Computed values

rhombohedral NaSr$_3$Th$_2$Cu$_5$Si$_5$ (space group R3m, no. 160); r²SCAN+rVV10 (remark: the magnetic order is undecided); net magnetic moment: 0.0 μB per atom
tetragonal MnCoNiGa (space group P4$_2$/mmc, no. 131); r²SCAN; largest atomic moment: 3.39 μB; magnetisation: 1.24 T; size of the spin polarisation at Fermi level: 49 %; lead of parallel spins over the best other order: 108 meV per magnetic atom [experiment: MnCoNiGa (F-43m): saturation moment per atom 1.117 μB (5 K, SQUID magnetometry)]
triclinic GdGe₁₆PTe₃₀ (space group P1); r²SCAN+rVV10; formation energy: -0.1 eV per atom
SrCa2ONF (space group Pnma); HSE06; net magnetic moment: 0.0 μB per atom
cubic Ag$_4$(SO$_4$)Te (space group P2$_1$3, no. 198); r²SCANh; volume: 17 Å³ per atom
triclinic Hf$_3$Nb$_4$C$_5$ (space group P$\bar{1}$, no. 2); r²SCAN; shear modulus: 128 GPa; Young's modulus: 319 GPa
orthorhombic ZrGa$_2$Ge (space group Cmcm, no. 63); r²SCAN; density: 7.10 g/cm³; cohesive energy: 4.29 eV/atom; states at Fermi level: 0.256 per eV per atom
orthorhombic Ca$_7$Sn$_3$O$_2$ (space group Cmmm, no. 65); HSE06; calculated band gap: 0.0 eV